First-principles data

At the SCAN level, FePO4 (C2221) (remark: not the ground state) shows a largest spin moment on one atom of 4.110 μB. When FePO4 (Pnma) is measured, the ordered moment is 4.15 μB (for Fe, at 2 K, by neutron diffraction, on a powder).